cobalt palladium silicide Co3Pd2Si5 (P4/mmm), fixed Co3Ni2Si5 cell by DFT-LDA => mean density of states in a window of roughly ±0.2 eV centred on E_F 0.616 states/eV per atom
Ga2SSb2Te5 (Cm) by SG4 => mean density of states in a window of roughly ±0.2 eV centred on E_F 0.135 states/eV per atom
AsBiGa2Ge2Sr4 (Pm) by mBEEF => mean density of states in a window of roughly ±0.2 eV centred on E_F 0.259 states/eV per atom
Ta-Rh compound TaRh (P4/mmm) by optB88-vdW => mean density of states in a window of roughly ±0.2 eV centred on E_F 0.727 states/eV per atom, Fermi velocity averaged over the Fermi surface 6.514 10⁵ m/s
W-Fe-Ir compound WFe6Ir (P4/mmm) by r²SCAN => mean density of states in a window of roughly ±0.2 eV centred on E_F 0.479 states/eV per atom, DOS spin polarization near E_F -4.04 %, largest atomic spin magnetic moment 2.876 μ_B
AuCu3-type LaSn3 by GGA-PBEsol (remark: doubtful) => mean density of states in a window of roughly ±0.2 eV centred on E_F 0.585 states/eV per atom
palladium telluride PdTe (Fm-3m) by MS2 => mean density of states in a window of roughly ±0.2 eV centred on E_F 0.575 states/eV per atom, Fermi velocity averaged over the Fermi surface 9.913 10⁵ m/s, relative total energy (P63/mmc phase taken as zero) 81.22 meV per atom
TaMoCo5Rh (P4/mmm) by MGGAC (remark: doubtful: a missing or small moment may come from starting with too little spin, or none) => mean density of states in a window of roughly ±0.2 eV centred on E_F 0.801 states/eV per atom
yttrium ruthenium zinc carbide Y2RuZnC (P4/mmm), (100) in-plane biaxial strain of +2% by r2SCAN+rVV10+SOC => mean density of states in a window of roughly ±0.2 eV centred on E_F 0.275 states/eV per atom
BiCaSSe (R3m) by DFT-LDA => mean density of states in a window of roughly ±0.2 eV centred on E_F 0.571 states/eV per atom, Fermi velocity averaged over the Fermi surface 4.271 10⁵ m/s
Zr-Ru-Ni compound Zr2Ru3Ni (R-3m) by HSE => mean density of states in a window of roughly ±0.2 eV centred on E_F 0.685 states/eV per atom
Ru-Ni-Cu compound RuNi2Cu5 (C2/m) by r²SCAN (remark: doubtful: the cells may be in different spin or electronic states, so their differences needn't come from the stated change) => mean density of states in a window of roughly ±0.2 eV centred on E_F 0.607 states/eV per atom
Mg2Ti4CN (P-3m1), -3% uniaxial strain along [0001], other dimensions held by HSE => mean density of states in a window of roughly ±0.2 eV centred on E_F 0.401 states/eV per atom
rubidium manganese phosphide RbMnP (P4/nmm) by DFT-LDA (remark: doubtful: this method may have relaxed the cell to another structure than the given one) => mean density of states in a window of roughly ±0.2 eV centred on E_F 1.217 states/eV per atom, largest atomic spin magnetic moment 0.926 μ_B, MAE (positive for easy axis) 0.006 meV per atom, MCA energy density (+ easy axis, − easy plane) 0.035 MJ/m³, M_orb for the most magnetic atomic species 0.006 μ_B; vs experimental value: ordered moment = 3.87 μB (powder, for Mn, 12.5 K, neutron diffraction)
NbSe4Te2W2 (P3m1) by r2SCAN+rVV10 => mean density of states in a window of roughly ±0.2 eV centred on E_F 0.501 states/eV per atom
lanthanum ruthenium germanide La3Ru2Ge3 (C2/m) by GGA-PBEsol => mean density of states in a window of roughly ±0.2 eV centred on E_F 0.556 states/eV per atom, modulus of rigidity (Hill average) 34.21 GPa, polycrystalline Young's modulus (Hill) 88.91 GPa, Poisson's ratio ν_H in the Hill approximation 0.299, longitudinal wave speed c_L in a polycrystal 3.934 km/s, speed of sound (shear waves, polycrystal) 2.105 km/s
manganese silicide MnSi (Pm-3m) by r2SCAN+SOC => mean density of states in a window of roughly ±0.2 eV centred on E_F 0.939 states/eV per atom
Ta5WCo4 (P4/mmm), at 3 GPa by HSE => mean density of states in a window of roughly ±0.2 eV centred on E_F 0.716 states/eV per atom
Mo-Co-Ti compound MoCo2Ti (I4/mmm) by WC => mean density of states in a window of roughly ±0.2 eV centred on E_F 1.153 states/eV per atom, Fermi velocity averaged over the Fermi surface 3.249 10⁵ m/s
V-Au compound VAu (P4/mmm) by DFT-LDA => mean density of states in a window of roughly ±0.2 eV centred on E_F 1.323 states/eV per atom, Fermi velocity averaged over the Fermi surface 3.344 10⁵ m/s
As2SSc3 (P-3m1) by HSE12s => mean density of states in a window of roughly ±0.2 eV centred on E_F 0.243 states/eV per atom
scandium nitride Sc2N3 (P-3m1), fixed U2N3 cell by r²SCAN => mean density of states in a window of roughly ±0.2 eV centred on E_F 0.987 states/eV per atom
zirconium tin selenide ZrSnSe4 (P2/m), fixed ZrTiSe4 cell by optPBE-vdW => mean density of states in a window of roughly ±0.2 eV centred on E_F 0.232 states/eV per atom
Cr2Ru3Ga (P4/mmm) by optB88-vdW+SOC => mean density of states in a window of roughly ±0.2 eV centred on E_F 0.939 states/eV per atom, largest atomic spin magnetic moment 1.536 μ_B, maximum absolute local orbital moment 0.021 μ_B